Calculated properties

Calculations on MgB2I8 (P-3m1) with DFT-r2SCAN yield a calculated band gap of 1.13 eV.
With GW (G₀W₀@PBE), we obtain for SnF4 (I4/mmm, No. 139) a calculated band gap of 6.72 eV.
With PBE0@PBE, we obtain for WMoO6 (P21, No. 4) a calculated band gap of 3.62 eV.
Calculations on HfZr3N4 (P4/mmm) with RPBE yield a calculated band gap of 0.00 eV.
Calculations on HfTi2N3 (I4/mmm, No. 139) (under biaxial strain of +2.25% in the (001) plane) with DFT (LDA) yield a calculated band gap of 0.00 eV.
With GW (G₀W₀@PBE), we obtain for orthorhombic tridymite (SiO2) (C2221, No. 20) a calculated band gap of 8.64 eV. When SiO2 (phase not stated) is measured, the band gap is 8.6 eV.
Calculations on P2Se (I41/amd, No. 141) (fixed As2Se cell) with DFT-PBEsol yield a calculated band gap of 0.00 eV.
Calculations on YBaCuFeO5 (P4mm, No. 99) (under biaxial strain of +2.4% in the (001) plane) with DFT-PBEsol yield a calculated band gap of 0.00 eV.
With DFT-PBE, we obtain for LiAgGeO3 (Pmm2, No. 25) ([001] axis strained uniaxially by +1%) a calculated band gap of 0.62 eV.
With TASK, we obtain for wurtzite SiC a calculated band gap of 3.07 eV. Experimentally, SiC (P63mc) has a band gap of 3.3 eV (2H, 298 K, indirect, approximate).
Calculations on In2GaAlS6 (Cm) with GW (G₀W₀@PBE) yield a calculated band gap of 1.92 eV.
With DFT-PBE, we obtain for Ag2Hf2O5 (P4/mmm) a calculated band gap of 0.00 eV.
Calculations on NaLi2Sb (Fm-3m) with GW (G₀W₀@LDA) yield a calculated band gap of 1.34 eV.
Calculations on Mo2S3Se (P-3m1) (P-3m1 order with 20% unlike pairs) with HSE06@PBE yield a calculated band gap of 0.92 eV. Experiment gives Mo2S3Se (alloy, P63/mmc) an optical gap of 1.79 eV (1 layer, photoluminescence).
With DFT-PBEsol, we obtain for In5P2As3 (R3m) (-0.75% biaxial strain in the (11-20) plane) a calculated band gap of 0.00 eV. Measurements on In5P2As3 (alloy, F-43m) find a band gap of 0.79 eV (film, 77 K, photoluminescence).
With HSE06@PBE, we obtain for WMo3Se8 (P-6m2, No. 187) (fixed WMo3S8 cell) a calculated band gap of 0.94 eV.
With DFT-PBE, we obtain for BaGaGeH (P3m1, No. 156) (remark: doubtful: the gap is so narrow that the bands may be crossed or inverted) a calculated band gap of 0.04 eV.
With DFT-PBEsol, we obtain for zinc-blende AlN (under biaxial strain of +0.8% in the (001) plane) a calculated band gap of 3.09 eV. Measurements on unstrained AlN (zinc blende, F-43m) find a band gap of 5.34 eV (indirect).
Calculations on PtPdGe2 (Pmn21, No. 31) with DFT (LDA) yield a calculated band gap of 0.00 eV.
Calculations on BP (P63/mmc, No. 194) with GFN1-xTB (tight binding) yield a calculated band gap of 0.24 eV. Experimentally, BP (adamantine, F-43m) has a band gap of 2.0 eV (300 K).
With DFT-PBE, we obtain for Ni2B (I4/mcm, No. 140) (fixed Fe2B cell) a calculated band gap of 0.00 eV. In the lab, unstrained Ni2B (I4/mcm) shows a band gap of 0 eV (metallic, no gap).
Calculations on hexagonal NiSe (P63/mmc) (-1% biaxial strain in the (0001) plane) with PBE+rVV10L yield a calculated band gap of 0.00 eV.
Calculations on chalcopyrite AgAlTe2 ([100] axis strained uniaxially by -1.5%) with DFT-HSE06 yield a calculated band gap of 2.12 eV. Measurements on unstrained AgAlTe2 (I-42d) find a band gap of 2.27 eV.
With DFT-HSE06, we obtain for H4NiO2BrCl (Cm, No. 8) a calculated band gap of 3.74 eV.